At the DFT-PBEsol level, Pd at the Ir position in CaZrIr4Si4 (#123) (1 out of 12) shows an electronic DOS in a window of about ±0.4 eV centered on the Fermi energy of 0.329 states/eV per atom.
According to DFT-PBEsol, Ca2Ag4Al5 (#69) has an electronic DOS in a window of about ±0.4 eV centered on the Fermi energy of 0.315 states/eV per atom.
According to DFT (r2SCAN), W substituting for Nb (14-fold site) in Nb8V (I4/mmm) (4.17% W) has an electronic DOS in a window of about ±0.4 eV centered on the Fermi energy of 1.343 states/eV per atom.
According to DFT (r2SCAN), Sn at the Al position in CaScAu4Al2 (#166) (1 out of 8) has an electronic DOS in a window of about ±0.4 eV centered on the Fermi energy of 0.370 states/eV per atom.
At the r²SCAN+SOC level, Hf2ZrTiN2 (Amm2) shows an electronic DOS in a window of about ±0.4 eV centered on the Fermi energy of 0.429 states/eV per atom.
At the hybrid DFT (HSE06) level, a neutral Ta-on-Fe antisite in Ta4FeCo (I422) (24-atom cell) shows an electronic DOS in a window of about ±0.4 eV centered on the Fermi energy of 0.641 states/eV per atom.
At the DFT (r2SCAN) level, a neutral La vacancy defect in MgLaRu (#157) (supercell of 27 atoms) shows an electronic DOS in a window of about ±0.4 eV centered on the Fermi energy of 0.544 states/eV per atom.
At the DFT (r2SCAN) level, Ta at the vanadium position in VW2GeSi5 (#107) (1 out of 4) shows an electronic DOS in a window of about ±0.4 eV centered on the Fermi energy of 0.229 states/eV per atom.
According to hybrid DFT (HSE06), neutral Sn on the Nb site (next to 6 Sn and 8 V) in Nb3V4Sn2 (#164) (supercell of 36 atoms) (remark: doubtful: a missing or small moment may come from starting with too little spin, or none) has an electronic DOS in a window of about ±0.4 eV centered on the Fermi energy of 0.663 states/eV per atom.
At the DFT (r2SCAN) level, Sb at the Sn position (site 1 of 2) in Pd12AgSn3 (#123) (1 out of 6) shows an electronic DOS in a window of about ±0.4 eV centered on the Fermi energy of 0.627 states/eV per atom.
At the DFT-PBEsol level, Pt substituting for Cu in ScCuGa2 (Cmcm) (1 in 8) shows an electronic DOS in a window of about ±0.4 eV centered on the Fermi energy of 0.387 states/eV per atom.
At the hybrid DFT (HSE06) level, Co at the Rh position in Y3IrRhPtZn3 (#143) (1 out of 6) shows an electronic DOS in a window of about ±0.4 eV centered on the Fermi energy of 0.453 states/eV per atom.
According to WC, a neutral Co vacancy defect in HfCoGe (#129) (supercell of 24 atoms) has an electronic DOS in a window of about ±0.4 eV centered on the Fermi energy of 0.693 states/eV per atom.
At the DFT (r2SCAN) level, the neutral Ni self-interstitial in ZrNiSi (#62) (supercell of 24 atoms) (remark: doubtful: the average over energy may be far from the value at the Fermi level itself, and can even change the other way) shows an electronic DOS in a window of about ±0.4 eV centered on the Fermi energy of 0.480 states/eV per atom.
At the vdW-DF-C09 level, Re at the Ti position in L12 TiRh3 (1 out of 8) shows an electronic DOS in a window of about ±0.4 eV centered on the Fermi energy of 0.776 states/eV per atom.
At the DFT-PBEsol level, Zn at the Ni position in Zr3Ni (#63) (1 out of 6) shows an electronic DOS in a window of about ±0.4 eV centered on the Fermi energy of 1.095 states/eV per atom.
According to r²SCAN+rVV10, Cd at the Bi position in LaNiBi (#194) (1 out of 12) has an electronic DOS in a window of about ±0.4 eV centered on the Fermi energy of 0.510 states/eV per atom.
At the DFT-PBEsol level, Bi substituting for Fe (site 1 of 2) in α-FeMoO4 (C2/m) (1 in 4) shows an electronic DOS in a window of about ±0.4 eV centered on the Fermi energy of 0.397 states/eV per atom, a spin polarisation in the vicinity of the Fermi level of -89.97 %, a total spin moment per cell of 11 Bohr magnetons and a maximum local spin moment of 3.436 Bohr magnetons.
According to hybrid DFT (HSE06), Zr substituting for Nb in Nb4NiAs (P4/mcc) (1 in 16) has an electronic DOS in a window of about ±0.4 eV centered on the Fermi energy of 0.583 states/eV per atom.
At the vdW-DF level, a neutral Al vacancy (site 4 of 7) in Ti4NbAl11 (P4mm) (64-atom cell) shows an electronic DOS in a window of about ±0.4 eV centered on the Fermi energy of 0.470 states/eV per atom.
According to DFT-PBEsol, Cu at the Co position (site 1 of 4) in Co7Ge4 (#187) (1 out of 21) has an electronic DOS in a window of about ±0.4 eV centered on the Fermi energy of 1.130 states/eV per atom, a spin polarisation in the vicinity of the Fermi level of -26.63 %, a total spin moment per cell of 7.951 Bohr magnetons and a maximum local spin moment of 0.962 Bohr magnetons.
At the DFT-PBEsol level, Sr2Mn3As2O2 (#12) shows an electronic DOS in a window of about ±0.4 eV centered on the Fermi energy of 0.504 states/eV per atom, a spin polarisation in the vicinity of the Fermi level of -23.80 % and a maximum local spin moment of 3.269 Bohr magnetons. As measured, Sr2Mn3As2O2 (I4/mmm) has an ordered moment of 3.5 μB (for Mn, 4 K, neutron powder diffraction).
At the DFT (r2SCAN) level, a neutral Si vacancy defect (next to 6 Ni and 3 Ti) in TiNiSi (#189) (supercell of 27 atoms) (remark: doubtful: the average over energy may be far from the value at the Fermi level itself, and can even change the other way) shows an electronic DOS in a window of about ±0.4 eV centered on the Fermi energy of 0.632 states/eV per atom.
At the optB88-vdW level, Mo at the Hf position (4-fold site) in Hf2Ti6C5 (#8) (1 out of 4) shows an electronic DOS in a window of about ±0.4 eV centered on the Fermi energy of 0.487 states/eV per atom.
According to WC, Zr at the W position in WAlO4 (#65) (1 out of 4) (remark: doubtful: the cells may differ in a second way, such as a distortion that only some of them made, so their differences needn't come from the stated change) has an electronic DOS in a window of about ±0.4 eV centered on the Fermi energy of 0.017 states/eV per atom.
At the r²SCAN+SOC level, a neutral Y vacancy defect (15-fold site) in Y3AlN (#63) (supercell of 30 atoms) shows an electronic DOS in a window of about ±0.4 eV centered on the Fermi energy of 0.628 states/eV per atom.
According to DFT (r2SCAN), a neutral Pd vacancy defect in PdCu2Se4 (#74) (supercell of 28 atoms) has an electronic DOS in a window of about ±0.4 eV centered on the Fermi energy of 0.521 states/eV per atom.
At the hybrid DFT (HSE06) level, Ba2RhIr3Sn4 (P-4m2) shows an electronic DOS in a window of about ±0.4 eV centered on the Fermi energy of 0.506 states/eV per atom.
According to hybrid DFT (HSE06), a neutral Ca vacancy in Ca2LaGa6 (P-31m) (54-atom cell) (remark: doubtful: the cells may differ in a second way, such as a distortion that only some of them made, so their differences needn't come from the stated change) has an electronic DOS in a window of about ±0.4 eV centered on the Fermi energy of 0.374 states/eV per atom.
At the DFT-PBEsol level, a neutral Y vacancy defect in LaYNiCu (#38) (supercell of 24 atoms) shows an electronic DOS in a window of about ±0.4 eV centered on the Fermi energy of 0.824 states/eV per atom.
At the HSE12 level, Zn at the Ga position (8-fold site) in La2Pt4PdGa3 (#21) (1 out of 9) shows an electronic DOS in a window of about ±0.4 eV centered on the Fermi energy of 0.322 states/eV per atom.
At the DFT (r2SCAN) level, Pt at the Si position in A15 trichromium silicide (1 out of 8) shows an electronic DOS in a window of about ±0.4 eV centered on the Fermi energy of 0.689 states/eV per atom.